First-principles data

LDA predicts that cubic SrF2 (Fm-3m) (-1% (110) biaxial strain) has a volume per atom of 15 Å3/atom. Experiment gives unstrained SrF2 (Fm-3m) a volume of 16.26 Å³/atom (diffraction). PBE gives a sheet of C2 Nb1 Sb1 (remark: doubtful) an electron affinity χ of 5.2 eV. PBE gives CrTiN2 (P4/mmm) (+3.6% uniaxial strain along [001]) a magnetic moment of 0.6 μB per atom. SevenNet-0 (machine-learned potential) gives MoNi4 (I4/m) a formation energy per atom of -0.1 eV per atom. r2SCAN gives C1 Mn1 O2 Sr1 (Pmmm) (-1% [100] uniaxial strain) a theoretical band gap E_g of 0.0 eV. r2SCAN+D3(BJ) predicts that α-BiI (strained +1.2% in shear between [010] and [100]) has an avg. NN distance r_NN of 3.079 Å, a shortest Bi–neighbor distance in the first coordination shell of 3.025 Å and a maximum first-shell bond length around bismuth of 3.128 Å. optB86b-vdW predicts that Bi2 W3 Zr3 (R32) has a near-Fermi-level density of states (DOS, window half-width ≈ 0.2 eV) of 0.495 states/eV per atom. LDA predicts that PtHgSeTe (P4/mmm) (on the lattice of PtPbSeTe) has a near-Fermi-level density of states (DOS, window half-width ≈ 0.2 eV) of 0.580 states/eV per atom and an avg. Fermi velocity v_F of 7.935 10⁵ m/s. LDA gives Ba1 Ca1 O6 V2 (P-6m2) a magnetic moment of 0.0 μB per atom. AM05 predicts that Al1 Ga2 N6 Sc3 (Cm) (under biaxial strain of +1.6% in the (100) plane, other dimensions fixed) has a directionally averaged hole effective mass (harmonic mean) of 0.794 m0. SevenNet-l3i5 (machine-learned potential) predicts that a sheet of TiSTe (-2% biaxial strain in its plane) (remark: without LO-TO splitting) has a top zone-centre optical mode of 322 cm-1. r2SCAN gives Pb2TiRuO6 (I4/m) (+0.8% uniaxial strain along [001]) an average transverse strain of -0.262 %.